Simulation summary

We ran MACE-MPA-0 (machine-learned potential) on Mg5OTe4 (I-4m2) (remark: without LO-TO splitting) and found that its ω_max(Γ) is 354 1/cm.

We ran PBEsol on K4BeAs2 (R-3m) (remark: doubtful) and found that its average ε∞ is 4.708 and its direction-averaged n(0) is 2.170.

We ran r²SCAN on MoNi4 (I4/m) (+3% (001) biaxial strain) and found that its theoretical VBM–CBM gap is 0.00 eV. Experiment gives unstrained MoNi4 (I4/m) a band gap of 0 eV (metallic, no gap).

We ran HSE06 on MgLa2InN (P4/mmm) and found that its elastic stiffness coefficient c33 is 88.74 GPa, its elastic stiffness coefficient c44 is 65.89 GPa, its Poisson's ratio (Voigt–Reuss–Hill average) is 0.234, its longitudinal sound velocity vl (polycrystalline) is 4.728 km s⁻¹, its speed of sound (shear waves, polycrystal) is 2.787 km s⁻¹ and its Debye temperature from elastic constants is 319.1 K.

When La2Ni3Sn (P-6m2) (at the lattice parameters of La2Ni3Ge) is calculated with r²SCAN, the nearest-neighbor distance averaged over all atoms is 2.593 Å and the average distance from the Sn site to its 3 nearest neighbors is 2.377 Å.

When SrCu2Al9 (P6/mmm) is calculated with PBEsol (remark: without LO-TO splitting), the ω_max(Γ) is 434 1/cm.

We ran MACE-MPA-0 (machine-learned potential) on In2GaAs3 (P3m1) and found that its lowest optical phonon frequency at Γ (imaginary shown as negative) is 27.99 1/cm.

We ran PET-OMAD-S (machine-learned potential) on V3Ni (Pm-3n) (remark: without LO-TO splitting) and found that its ω_max(Γ) is 306 1/cm.